Within r2SCAN+rVV10, V2Ta4C3N3 (P3m1) is found to have a cell volume per atom of 10.4 Å3/atom.
tetragonal SnZrPb2O6 (P4/mmm, no. 123) was studied in LAK, where its cell volume per atom equals 14.4 Å3/atom.
Within PET-OMat-S (machine-learned potential), monoclinic Ru2Fe (P21/m, no. 11) is found to have a cell volume per atom of 12.7 Å3/atom.
Within DFT-r2SCAN, CuGaC4N4 (P-43m) is found to have a cell volume per atom of 19.7 Å3/atom.
orthorhombic Al4Ag5 (Immm, no. 71) was studied in DFT-PBEsol, where its cell volume per atom equals 16.1 Å3/atom.
Within DFT-HSE06, stannite Cu2ZnSiS4 (I-42m) (-0.8% biaxial strain in the (110) plane) is found to have a cell volume per atom of 18.2 Å3/atom. Experimentally, unstrained Cu2ZnSiS4 (Pmn21) has a volume of 18.26 Å³/atom (296 K, diffraction).
Within r2SCAN+SOC, cubic germanium telluride (2 GPa) is found to have a cell volume per atom of 25.7 Å3/atom. As measured, GeTe (Fm-3m) at ambient pressure has a volume of 27.27 Å³/atom (diffraction).
monoclinic ordered SnS1.5Se0.5 (C2/m, no. 12) was studied in r2SCAN+D3(BJ), where its cell volume per atom equals 24.1 Å3/atom.